DFT results

- rhombohedral CaCd<sub>2</sub>ZnSe<sub>4</sub> (R3m, rhombohedral), P = 1 GPa: MS2 computed E<sub>g</sub> 1.18 eV
- tetragonal BaCaMg (I4mm, tetragonal), +2% biaxial strain parallel to (110), zero out-of-plane strain: WC (remark: doubtful: it relaxed to a cell whose proportions differ from the given one's by over 8%) computed E<sub>g</sub> 0.00 eV
- L10 NiPt (P4/mmm, tetragonal): PBEsol+DMFT computed E<sub>g</sub> 0.00 eV [experiment: Pt0.5Ni0.5 (alloy, disordered fcc, Fm-3m): band gap 0 eV (a metal, no gap)]
- trigonal AgRhS<sub>2</sub> (P-3m1, trigonal), in the unit cell of NaRhS<sub>2</sub>: PBEsol computed E<sub>g</sub> 0.00 eV
- tetragonal PbSi<sub>6</sub>C (P-42m, tetragonal): r2SCAN computed E<sub>g</sub> 0.00 eV
- LiNbO3-type ZnGeO3 (R3c), +2% uniaxial strain along [11-20]: SCAN0 computed E<sub>g</sub> 4.64 eV
- tetragonal Ba<sub>6</sub>InGaO<sub>10</sub> (I-42m, tetragonal), biaxially strained by +3% in the (001) plane: rev-vdW-DF2 computed E<sub>g</sub> 0.00 eV
- trigonal BaMg<sub>2</sub>PAs (P3m1, trigonal): DD-r2SCANH computed E<sub>g</sub> 1.92 eV
- ScCuHfS4 (Imma): PBE0+SOC computed E<sub>g</sub> 1.55 eV
- trigonal ScAl<sub>3</sub>N<sub>4</sub> (P3m1, trigonal), biaxially strained by -1% in the (0001) plane: DD-r2SCANH computed E<sub>g</sub> 4.73 eV
- trigonal Fr<sub>6</sub>Te<sub>2</sub>SeS (P3, trigonal): HSE06 computed E<sub>g</sub> 2.17 eV
- Zn2TeSe (Cm): r2SCAN computed E<sub>g</sub> 1.54 eV [experiment: ZnSe0.5Te0.5 (alloy, F-43m): band gap 2.3 eV]
- orthorhombic CoBiS (Pmn2<sub>1</sub>, orthorhombic), biaxially strained by +1.5% in the (010) plane: HSE06 (remark: doubtful) computed E<sub>g</sub> 0.37 eV
- hexagonal Ag<sub>3</sub>Al (P-6m2, hexagonal): HSE06 computed E<sub>g</sub> 0.00 eV
- tetragonal Na<sub>2</sub>TlPO<sub>4</sub> (I-42m, tetragonal): DD-r2SCANH computed E<sub>g</sub> 6.09 eV
- monoclinic CaCu<sub>2</sub>Se<sub>2</sub> (C2/m, monoclinic): HSE06 computed E<sub>g</sub> 1.83 eV
- tetragonal cadmium aluminum selenide (CdAl<sub>2</sub>Se<sub>4</sub>) (I-42m, tetragonal): HSE06 computed E<sub>g</sub> 2.70 eV [experiment: CdAl2Se4 (I-4): band gap 3.08 eV (13 K, optical energy gap)]
- tetragonal HgZn<sub>4</sub>S<sub>5</sub> (I-4, tetragonal), biaxially strained by +1.6% in the (001) plane: HSE06 computed E<sub>g</sub> 2.46 eV
- triclinic Ge<sub>2</sub>SSe<sub>3</sub> (P-1, triclinic): r2SCAN computed E<sub>g</sub> 0.00 eV
- trigonal In<sub>4</sub>Ga<sub>2</sub>N<sub>3</sub>As<sub>3</sub> (P3m1, trigonal): HSEsol computed E<sub>g</sub> 0.00 eV
- Hf2NbAl (P4/mmm): HSE06 computed E<sub>g</sub> 0.00 eV
- orthorhombic InGa<sub>2</sub>Si (Pmmm, orthorhombic): HSE06 computed E<sub>g</sub> 0.00 eV
- RhBr3 (C2/m): PBE0 computed E<sub>g</sub> 3.25 eV
- cubic dimagnesium silicate (Mg<sub>2</sub>SiO<sub>4</sub>) (Fd-3m, cubic), -1.5% strain applied along the [111] axis: GLLB-SC computed E<sub>g</sub> 8.84 eV [experiment: unstrained Mg2SiO4 (forsterite, Pnma): band gap 8.8 eV]